First-principles data

With r2SCAN+rVV10, we obtain for W2BiTlO8 (space group C2/c) a volume of 13.7 Å³ per atom. With r2SCAN, we obtain for Ag2Pt2B (space group P6_3/mmc) a volume of 14.6 Å³ per atom. With r2SCAN, we obtain for Mg7Sc3N2 (space group R-3m) a volume of 19.1 Å³ per atom. Calculations on TaZr6N7 (space group R-3) with r2SCAN yield a volume of 11.8 Å³ per atom. With r2SCAN+rVV10, we obtain for CdB4N4 (space group P-6m2) a volume of 10.9 Å³ per atom. Calculations on SnPtTh (space group F-43m) with r2SCAN yield a volume of 26.2 Å³ per atom. Calculations on NiAs-type beryllium telluride (space group P6_3/mmc) with r2SCAN+rVV10 yield a volume of 19.2 Å³ per atom. Calculations on HfB2O5 (space group P2_1) with r2SCAN yield a volume of 9.0 Å³ per atom. With r2SCAN, we obtain for Au3Cu4 (space group Immm) a volume of 14.1 Å³ per atom. With HSE06, we obtain for GaLiGe2N4 (space group Pc) a volume of 11.0 Å³ per atom. Calculations on TaFe2O5 (space group P-1) with r2SCAN+U yield a volume of 11.3 Å³ per atom. Calculations on BeSiS3 (space group Cmc2_1) with HSE06+D3 yield a volume of 17.3 Å³ per atom. Calculations on Y4Bi3Te3 (space group P4mm) with r2SCAN+rVV10 yield a volume of 30.4 Å³ per atom. With r2SCAN+rVV10, we obtain for 1T-TiTe2 (space group P-3m1) a volume of 27.3 Å³ per atom. When TiTe2 (P-3m1) is measured, the volume is 26.76 Å³/atom (diffraction). With r2SCAN, we obtain for LaNiSb (space group F-43m) a volume of 24.0 Å³ per atom. Calculations on Zn2SiF6 (space group Pa-3) with HSE06 yield a volume of 15.0 Å³ per atom. With r2SCAN+rVV10, we obtain for Sr3PbSeS3 (space group P4/mmm) a volume of 27.8 Å³ per atom. Calculations on MgSc(CN2)N (space group R3m) with r2SCAN yield a volume of 11.1 Å³ per atom. With r2SCAN, we obtain for K2GaAlSe4 (space group C2/c) a volume of 28.5 Å³ per atom. Calculations on Nb2V4O9 (space group P-3c1) with r2SCANh yield a volume of 10.8 Å³ per atom. With r2SCAN, we obtain for AlGa3K4O8 (space group Pca2_1) a volume of 14.9 Å³ per atom. With r2SCAN+D4, we obtain for AlGaCuF7 (space group Imma) a volume of 12.3 Å³ per atom. Calculations on InMg (space group P4/mmm) with r2SCAN yield a volume of 22.7 Å³ per atom. In the lab, it shows a volume of 23.03 Å³/atom (diffraction). With r2SCAN, we obtain for CdMg2Li6Si3Te12 (space group I-4) a volume of 31.0 Å³ per atom.